Simulation summary

According to r2SCAN meta-GGA, HfZrAg₁₀ (space group I4/mmm, #139) has a volume of 18 Å^3/atom. At the HSE06 hybrid DFT level, Al₂In₂N₂PAs (space group Pmm2, #25) (+2% biaxial strain parallel to (100)) shows a volume of 18 Å^3/atom. At the r2SCAN+SOC level, Al₄Se₃S₂ (space group C2/m, #12) shows a volume of 20 Å^3/atom. At the CHGNet 0.3.0 (machine-learned potential) level, La₂NiP₂ (space group I4/mmm, #139) shows a volume of 25 Å^3/atom. At the DFT-LDA level, Ca2SnGeSe4 (space group P2/m) (-1.5% biaxial strain in the (001) plane) shows a volume of 24 Å^3/atom. According to PET-OMAD-S (machine-learned potential), HfTiSn₂C₄ (space group P3m1, #156) (-2% biaxial strain parallel to (112̄0)) has a volume of 15 Å^3/atom. According to PET-OMat-S (machine-learned potential), LiIrS2 (space group P3m1) has a volume of 17 Å^3/atom. According to HSE06 hybrid DFT, MoPdNi2Ge2 (space group P4mm) (-0.5% uniaxial strain along [001]) has a volume of 13 Å^3/atom. According to DFT (PBEsol), Rb₂Cs₂HgP₂ (space group R3̄m, #166) has a volume of 41 Å^3/atom. At the MACE-MPA-0 (machine-learned potential) level, KLaTi₂O₆ (space group C2/m, #12) shows a volume of 17 Å^3/atom. According to WC, Cs₂Ag₂TiS₄ (space group C222, #21) has a volume of 27 Å^3/atom. As measured, Cs2Ag2TiS4 (P42/mcm) has a volume of 27.35 Å³/atom (153 K, diffraction). According to DFT (PBEsol), In₃PAs₂ (space group P6₃mc, #186) has a volume of 27 Å^3/atom. At the bond-order (force field) level, CdZn₄Te₅ (space group P3m1, #156) (+2% biaxial strain parallel to (0001)) shows a volume of 29 Å^3/atom. At the r2SCAN meta-GGA level, In5Ga3As8 (space group R3m) shows a volume of 26 Å^3/atom. At the r2SCAN+rVV10 level, SrHg2Al2 (space group I4/mmm) shows a volume of 23 Å^3/atom. At the PET-OMat-S (machine-learned potential) level, Fe₂IrAu (space group C2/m, #12) shows a volume of 14 Å^3/atom. At the HISS level, Ni3In (space group P63/mmc) (remark: doubtful) shows a volume of 14 Å^3/atom. According to r2SCAN+rVV10, KAuC₂ (space group P4₂/mmc, #131) (-2.4% biaxial strain parallel to (001)) has a volume of 23 Å^3/atom. At the r2SCAN+D3(BJ) level, VPO₅ (space group P4/nmm, #129) shows a volume of 11 Å^3/atom. Experiment gives VPO5 (Pnma) a volume of 11.87 Å³/atom (diffraction). At the DFT-LDA level, Cu2TlGaS4 (space group I-4) shows a volume of 19 Å^3/atom. According to SevenNet-l3i5+D3(BJ) (machine-learned potential), RbAgO₂ (space group C2/c, #15) has a volume of 22 Å^3/atom. According to DFT-LDA, Al₅AsSb₄ (space group R3m, #160) (+1% strain applied along the [11̄00] axis) has a volume of 28 Å^3/atom. According to r2SCAN meta-GGA, Zr2Zn2AlIn3 (space group Fmmm) has a volume of 19 Å^3/atom. At the r2SCAN+D3(BJ) level, NaLiHg₂I₆ (space group Cm, #8) shows a volume of 37 Å^3/atom. According to r2SCAN meta-GGA, Y6P3TeSe2 (space group C2/m) has a volume of 24 Å^3/atom. According to AM05, AuNi₇ (space group Fm3̄m, #225) has a volume of 11 Å^3/atom. According to SCAN+rVV10, wurtzite HgSe has a volume of 29 Å^3/atom. Measurements on HgSe (F-43m) find a volume of 28.07 Å³/atom (diffraction). At the DFT (PBEsol) level, B3P2Sb (space group Imm2) shows a volume of 13 Å^3/atom. According to DFT (PBEsol), Sn₄GeSe₅ (space group I4, #79) has a volume of 26 Å^3/atom. According to PET-OMat-S (machine-learned potential), Zn (space group Fm-3m) has a volume of 15 Å^3/atom. In experiments on Zn (P63/mmc), the volume is 15.21 Å³/atom (diffraction). At the DFT (PBEsol) level, Si₄C₃Ge (space group I4̄2m, #121) (+1% strain applied along the [110] axis) shows a volume of 13 Å^3/atom. At the r2SCAN meta-GGA level, Fr₂Na₃Br₄Cl (space group C2/m, #12) shows a volume of 35 Å^3/atom.